1. Ga4Al3As7 (Cm), Cm order with 48% unlike pairs: GFN1-xTB (tight binding) shear modulus (VRH average) 29.05 GPa, polycrystalline Young's modulus (Hill) 75.16 GPa, ν_VRH 0.294, Vickers hardness (empirical model) 4.386 GPa, aggregate compressional wave velocity VP 4.668 km s⁻¹, vt (polycrystal) 2.523 km s⁻¹
2. CdPb₂SeTe₂ (P3m1, trigonal): DFT (PBE) heat of formation -0.3 eV atom⁻¹
3. vacancy-ordered double perovskite Rb₂WCl₆ (Fm-3m, cubic): DFT (PBEsol) lattice parameter a 9.816 angstrom, mass per unit volume 3.986 g cm⁻³, average nearest-neighbour interatomic distance 2.607 angstrom, smallest first-neighbour distance of chlorine 2.360 angstrom, longest Cl bond length in the first coordination shell 2.360 angstrom [observed: a = 9.957 Å (293 K, diffraction)]
4. ZrHfN2 (Pmmn), -2.25% uniaxial strain along [010], other dimensions held: DFT (PBE) DOS near EF (about ±0.2 eV) 0.252 states/eV per atom, energy difference ΔE with respect to the unstrained lattice 10.63 meV per atom, uniaxial tensile stress (negative in compression) -12.72 GPa
5. SnSi₅C₆ (P3m1, trigonal), [0001] axis strained uniaxially by +0.8%: DFT (PBE) mean ε_trans -0.082 %
6. La2YScO6 (P3m1): MACE-MPA-0 (machine-learned potential) atomic volume 15 Å^3/atom
7. YVO₃ (Imma, orthorhombic), [010] axis strained uniaxially by -1%: CHGNet 0.3.0 (machine-learned potential) atomic volume 12 Å^3/atom [observed: unstrained YVO3 (Pnma): volume 11.14 Å³/atom (diffraction)]
8. SrCaHfMnO₆ (Pmmm, orthorhombic): DFT (PBE) (remark: doubtful: it includes the strain energy of another functional's geometry) heat of formation -2.9 eV atom⁻¹
9. InGaN₂ (Cm, monoclinic), [001] axis strained uniaxially by -3%: DFT (PBEsol) longest N bond length in the first coordination shell 2.183 angstrom, mean ε_trans 0.787 %
10. ZrVSe4 (Pc), -2.4% biaxial strain in the (001) plane: DFT (PBEsol) atomic volume 21 Å^3/atom
11. AlCu (Pm-3m, cubic), at p = 4 GPa: DFT (PBE) lattice parameter a 2.957 angstrom, mass per unit volume 5.813 g cm⁻³, average nearest-neighbour interatomic distance 2.561 angstrom, smallest first-neighbour distance of aluminum 2.561 angstrom, longest Al bond length in the first coordination shell 2.561 angstrom, volumetric change -2.937 % [observed: AlCu (body-centered orthorhombic) at ambient pressure: density 5.13 g/cm³]
12. TaMoS₂Te₂ (P3m1, trigonal): WC DOS near EF (about ±0.2 eV) 0.583 states/eV per atom
13. NbMn₂Al (Fm-3m, cubic), ferromagnetic order: DFT-LDA net spin moment 0.5 Bohr magnetons per atom
14. Mo₂Se₃Te (P-3m1, trigonal): PBE+D3(BJ) hole conductivity effective mass (directional harmonic mean) 1.009 m_e, shear modulus (VRH average) 40.42 GPa, polycrystalline Young's modulus (Hill) 97.03 GPa, configurational energy relative to the ordered P3m1 structure containing 6% unlike pairs 1.619 meV per atom, ν_VRH 0.200
15. SnSiO₄ (Cmmm, orthorhombic), under biaxial strain of -3% in the (001) plane, other dimensions fixed: GW (G₀W₀@PBE) calculated lowest direct bandgap 5.138 eV
16. Sb₂Te₃, two-dimensional crystal, biaxially strained in plane by -0.5%: DFT (PBE) lowest zone-center optical phonon frequency (negative if imaginary) 44.72 cm⁻¹
17. B2 ZrRu: PET-OMat-S (machine-learned potential) aggregate compressional wave velocity VP 5.620 km s⁻¹, vt (polycrystal) 2.977 km s⁻¹, Debye temperature from elastic wave velocities 381.6 K
18. wurtzite InP (P6₃mc, hexagonal), [0001] axis strained uniaxially by +1%: r2SCAN meta-GGA lowest zone-center optical phonon frequency (negative if imaginary) 54.90 cm⁻¹
19. CoAuCu (P3m1), at 2.5 GPa: DFT (PBE) atomic volume 14 Å^3/atom
20. BaBiO2Cl (Cmcm): DFT-LDA atomic volume 20 Å^3/atom
21. MoAg (P4/mmm, tetragonal): PET-OMat-S (machine-learned potential) lowest zone-center optical phonon frequency (negative if imaginary) 116.8 cm⁻¹
22. willemite-II Si₃N₄, under biaxial strain of -4.5% in the (110) plane, other dimensions fixed: PET-OMAD-S+D3(BJ) (machine-learned potential) energy difference ΔE with respect to the unstrained lattice 82.25 meV per atom, mean in-plane stress (negative in compression) -33.62 GPa
23. Zn₂SSe (P3m1, trigonal): HSE06@PBE calculated energy band gap 2.6 eV
24. FeIr₃ (Pm-3m, cubic): DFT (PBE) (remark: not the ground state) highest spin moment of any atom 2.789 μB, ν_VRH 0.261, aggregate compressional wave velocity VP 5.147 km s⁻¹, vt (polycrystal) 2.925 km s⁻¹, Debye temperature from elastic wave velocities 401.7 K
25. GaAlN2 (P3m1), +1.2% biaxial strain in the (0001) plane: DFT (PBE) hole conductivity effective mass (directional harmonic mean) 0.740 m_e, energy difference ΔE with respect to the unstrained lattice 4.063 meV per atom, mean in-plane stress (negative in compression) 4.879 GPa
26. HfTiO4 (Cmmm): DFT (PBE) calculated energy band gap 2.1 eV [observed: HfTiO4 (orthorhombic, Pbcn): optical gap 3.42 eV (film, annealed, indirect allowed transition, XPS Hf:Ti 0.38:0.62, optical absorption)]
27. NaTaN2 (R-3m), on the lattice of CuTaN2: r2SCAN meta-GGA hole conductivity effective mass (directional harmonic mean) 0.855 m_e
28. SnS₂ (I-42d, tetragonal): r²SCAN+D3(BJ) energy relative to the Fd-3m phase 97.70 meV per atom
29. AsCl₃ (R-3, rhombohedral), at p = 1 GPa: rSCAN (remark: doubtful) electron effective mass 1.51 m_e
30. Mn₃S₄ (Fd-3m, cubic), (111)-plane biaxial strain: +3.6%: PW91 DOS near EF (about ±0.4 eV) 0.589 states/eV per atom, spin polarization near the Fermi level 63.39 %, highest spin moment of any atom 3.724 μB
31. Ge2SSe (P21/m): rev-vdW-DF2 electron effective mass 0.26 m_e
32. HfNb₂CN₂ (P3m1, trigonal), (0001)-plane biaxial strain: -1.5%: BLYP DOS near EF (about ±0.2 eV) 0.472 states/eV per atom, energy difference ΔE with respect to the unstrained lattice 5.500 meV per atom, mean in-plane stress (negative in compression) -5.283 GPa